cubic perovskite CsCaF3 in Pm-3m by PBEsol ΔSCF, scaled to measurement → Ce³⁺ 4f→5d_1 excitation energy 4.11 eV, Ce³⁺ 5d–4f emission energy 3.69 eV
strontium pyrophosphate (Sr$_2$P$_2$O$_7$) in C2/c by PBEsol ΔSCF, scaled to measurement → Ce³⁺ 4f→5d_1 excitation energy 3.79 eV, Ce³⁺ 5d–4f emission energy 3.45 eV
Sr$_3$H$_4$(BH$_4$)$_2$ in Immm by PBEsol ΔSCF, scaled to measurement → Ce³⁺ 4f→5d_1 excitation energy 2.07 eV
yttrium fluoride (YF$_3$) in P6$_3$/m by PBEsol ΔSCF, scaled to measurement → Ce³⁺ 4f→5d_1 excitation energy 5.31 eV, Ce³⁺ 5d–4f emission energy 4.57 eV
NaSrPO$_4$ in C2/m by PBEsol ΔSCF, scaled to measurement → Ce³⁺ 4f→5d_1 excitation energy 3.86 eV
CaP2SO9 in P21 by PBEsol ΔSCF, scaled to measurement → Ce³⁺ 4f→5d_1 excitation energy 4.12 eV, Ce³⁺ 5d–4f emission energy 3.99 eV
Sr2BN2F in Pnma by PBEsol ΔSCF, scaled to measurement → Ce³⁺ 4f→5d_1 excitation energy 2.96 eV, Ce³⁺ 5d–4f emission energy 2.45 eV
Sr$_3$H$_2$(BH$_4$)$_2$F$_2$ in P-1, site: Sr1 by PBEsol ΔSCF, scaled to measurement → Ce³⁺ 4f→5d_1 excitation energy 1.84 eV, Ce³⁺ 5d–4f emission energy 1.37 eV